DFT results

formula & symmetry & system & theory & volume [Å3/atom] & measured \\
\hline
ordered Sn$_{0.25}$Si$_{0.75}$ & P3m1 & - & GFN1-xTB (tight binding) & 24.1 & - \\
orthorhombic ZnSnN2 & Pna21 & - & revPBE+D3(BJ) & 13.7 & - \\
InAlS$_{3}$ (indium aluminum sulfide) & R32 & - & GGA-PBE & 20.1 & - \\
Mg3Ru2 & P4132 & -0.5% biaxial strain in the (001) plane & GGA-PBE & 16.7 & unstrained Mg3Ru2 (P4132): volume 16.68 Å³/atom (293 K, diffraction) \\
rutile GeO$_{2}$ & P4$_{2}$/mnm & at 15 GPa & GGA-PBE & 9.1 & GeO2 (P42/mnm) at ambient pressure: volume 9.23 Å³/atom (diffraction) \\
PbSi$_{3}$C$_{2}$Ge$_{2}$ & Cmm2 & - & PET-MAD-S 1.6 (machine-learned potential) & 17.0 & - \\
Mn$_{2}$CrO$_{4}$ (manganese chromium oxide) & C2/c & - & vdW-DF-cx & 10.6 & - \\
In4P2AsSb & Pmm2 & - & GGA-PBE & 29.6 & - \\
Sn3Si3C4Ge2 & P3m1 & at 10 GPa & PET-MAD-S 1.6 (machine-learned potential) & 15.1 & - \\
ordered Hf$_{0.75}$Ti$_{0.25}$Si & Cmmm & - & MACE-MPA-0 (machine-learned potential) & 18.3 & - \\
Li$_{2}$BiNbO$_{6}$ (lithium bismuth niobium oxide) & R3 & - & DFT-LDA & 10.9 & - \\
Fe3Co2Mn & P4/mmm & - & GGA-PBEsol & 10.9 & - \\
Hg4SiS6 & Cc & - & SevenNet-l3i5 (machine-learned potential) & 25.0 & volume 22.96 Å³/atom (diffraction) \\
TlNaPb2I6 & P4/mmm & - & GGA-PBE & 51.3 & - \\
AgNiAl$_{2}$ intermetallic & Pmm2 & at 16 GPa & GGA-PBEsol & 12.8 & - \\
WO$_{3}$ (tungsten oxide) & P4/nmm & +1.6% biaxial strain in the (001) plane & WC & 14.2 & unstrained WO3 (P4/nmm): volume 13.83 Å³/atom (diffraction) \\
HfZrWSe$_{6}$ (hafnium zirconium tungsten selenide) & P3m1 & - & rev-vdW-DF2 & 23.2 & - \\
TiVC$_{2}$ (titanium vanadium carbide) & R$\bar{3}$m & -3% biaxial strain in the (11-20) plane & GGA-PBE & 9.1 & - \\
Al4AsSb3 & Cm & -0.75% biaxial strain in the (010) plane & GGA-PBE & 28.5 & - \\
L10-ordered PtFe & - & at 10 GPa & PET-OMat-S (machine-learned potential) & 12.7 & PtFe (P4/mmm) at ambient pressure: volume 13.70 Å³/atom (diffraction) \\
rhombohedral LaGaO3 & R-3c & - & DFT-LDA & 11.4 & volume 11.91 Å³/atom (diffraction) \\
ordered Ba$_{0.5}$Ca$_{0.5}$HfO$_{3}$ & P4/mmm & - & GGA-PBE & 14.4 & - \\
FeNi5 & P-3m1 & at 4 GPa & GGA-PBE & 10.8 & - \\
Hf$_{6}$TaCr$_{3}$B$_{8}$ (hafnium tantalum chromium boride) & P6/mmm & - & GGA-PBE & 12.1 & - \\